According to AM05, Al2NiMo [Fm-3m, cubic] has a min. optical phonon freq. at Γ (imag. as negative) of 186.9 cm⁻¹. At the DFT-r2SCAN level, gallium(III) telluride [Imm2, orthorhombic] shows an atomic volume of 32.3 Å^3/atom. According to optPBE-vdW, tin telluride [R-3m, rhombohedral] has an atomic volume of 36.0 Å^3/atom. Experiment gives SnTe (Fm-3m) a volume of 31.11 Å³/atom (diffraction). At the DFT-r2SCAN level, β-gallium oxide [C2/m, monoclinic] (-0.8% [100] uniaxial strain) shows a ΔE vs. the undeformed cell of 0.389 meV atom⁻¹ and a σ (uniaxial, tension positive) of -1.264 GPa. At the DFT (LDA) level, SnPbSTe [C2/m, monoclinic] shows an E_form of -0.47 eV atom⁻¹. At the WC level, ZnLiRbF6 [P312, trigonal] (remark: doubtful: a missing or small moment may come from starting with too little spin, or none) shows a theoretical Eg of 0.00 eV. According to DFT-PBEsol, SnInCuBa [R3m, rhombohedral] has a min. optical phonon freq. at Γ (imag. as negative) of 76.14 cm⁻¹, a phonon contribution to the basal-plane electrical resistivity at room temperature of 30.66 μΩ·cm, a phonon-limited electrical resistivity ρc at room temperature of 98.26 μΩ·cm, a total EPC strength λ of 0.368 and an electron mean free path at room temperature of 8.072 nm. According to DFT (LDA), KNaH2 [R3m, rhombohedral] has a theoretical smallest direct gap of 3.055 eV. According to DFT-r2SCAN, SnSc2MgO6 [R3, rhombohedral] has a static dielectric constant ε0 of 14.0. According to vdW-DF-cx, GaCuPdLa [R3m, rhombohedral] has an E_form of -0.56 eV atom⁻¹. According to SOGGA, CdMgO2 [R3m, rhombohedral] has a polycrystalline shear modulus in the Voigt-Reuss-Hill approximation of 27.26 GPa, a Hill-averaged Young's modulus of 75.48 GPa, an elastic stiffness coefficient c11 of 148.5 GPa, an elastic stiffness coefficient c12 of 79.95 GPa and an elastic stiffness coefficient c13 of 82.10 GPa. According to HISS+SOC, fluorite-type SrCl2 [Fm-3m] (-0.8% uniaxial strain along [110]) has a theoretical Eg of 7.29 eV. As measured, unstrained SrCl2 (Fm-3m) has a band gap of 7.5 eV (Cl K and L2). At the DFT-r2SCAN level, Ta2AsP [Cm] shows an average distance from Ta to its 6 nearest neighbors of 2.574 Å. At the MACE-MPA-0 (machine-learned potential) level, Sr2Au2ZnSi5 [Amm2] (+1% uniaxial strain along [100]) shows a min. optical phonon freq. at Γ (imag. as negative) of 61.02 cm⁻¹. At the AM05 level, TiIrCoGe [I-4m2] (remark: doubtful: it includes the strain energy of another functional's geometry) shows an E_form of -0.61 eV atom⁻¹. At the DFT-PBEsol level, AlCuMg2Se4 [I-42m, tetragonal] ((100) in-plane biaxial strain of -1.5%) shows a ΔE vs. the undeformed cell of 1.941 meV atom⁻¹ and a half-trace of the in-plane stress tensor (compression negative) of -0.886 GPa. According to DFT-r2SCAN, Ag2ZnSiSe2S2 [C2] has an E_form of -0.55 eV atom⁻¹. According to SOGGA, AgAu5 [P4/mmm, tetragonal] has an E_form of -0.03 eV atom⁻¹. According to MACE-MPA-0 (machine-learned potential), Mo3SiGe5 [C2] has an atomic volume of 15.1 Å^3/atom. According to BLYP+U, wolframite nickel tungstate (ε_biax = +3% in the (100) plane, all other strains zero) (remark: not the ground state) has a magnetic moment of 0.33 μB/atom. At the HSEsol level, Hg2CdMgS4 [Pm, monoclinic] shows an atomic volume of 24.3 Å^3/atom. According to r2SCAN0, CuKS [Cmcm, orthorhombic] has a theoretical Eg of 2.51 eV. At the DFT-r2SCAN level, CsLaTe2 [R3m] shows a min. optical phonon freq. at Γ (imag. as negative) of 46.38 cm⁻¹, an average κL at room temperature of 1.443 W/mK, a κL perpendicular to c at room temperature of 1.696 W/mK, a lattice thermal conductivity parallel to c (300 K) of 0.935 W/mK and a directionally averaged lattice thermal conductivity at room temperature without isotope scattering of 1.447 W/mK. At the DFT-PBEsol level, LaBa [P-6m2, hexagonal] shows an elastic stiffness coefficient c33 of 33.58 GPa, an elastic stiffness coefficient c44 of 6.79 GPa, a Drude plasma energy ħω_p averaged over directions of 3.584 eV, a Drude ħω_p (ab-plane component) of 3.536 eV, a Drude plasma frequency for light polarized along c of 3.679 eV and a direction-averaged resistivity scaling figure of merit (ρ0λ) of 12.55 10⁻¹⁶ Ω m². According to MACE-MPA-0 (machine-learned potential), GaBaLiSb2 [I-4m2, tetragonal] has a bulk modulus B0 of 30 GPa. According to DFT-r2SCAN, TiZr2N3 [Immm, orthorhombic] has an E_form of -1.89 eV atom⁻¹. At the DFT-r2SCAN level, GaIn5Sb6 [P3m1, trigonal] shows an atomic volume of 34.2 Å^3/atom. According to DFT-HSE06, C [Fd-3m] (-1% uniaxial strain along [110]) has a theoretical smallest direct gap of 6.802 eV. Measurements on unstrained C (diamond, Fd-3m) find a smallest direct gap of 7.3 eV (298 K). At the DFT-PBEsol level, Pt2CdBaO6 [Amm2, orthorhombic] shows a min. optical phonon freq. at Γ (imag. as negative) of 57.63 cm⁻¹. At the DFT-r2SCAN level, ScGaInAsS3 [Cm, monoclinic] shows an average distance from In to its 4 nearest neighbors of 2.544 Å. According to DFT-HSE06, Cu3LiSSe [P3m1, trigonal] has an electron effective mass m* of 0.32 m_0. According to HSE12s, CaN6 [Fddd, orthorhombic] has a theoretical smallest direct gap of 4.870 eV.